## PbRe2O6 [R-3m], +2.4% uniaxial strain along [0001]
r2SCAN results
calculated VBM–CBM gap: 0.00 eV

## IGZO [R3m, no. 160], -1.6% equibiaxial strain in (0001)
HSEsol results
calculated VBM–CBM gap: 2.70 eV
measured: unstrained InGaZnO4 (R-3m): band gap = 3.27 eV (powder, optical gap)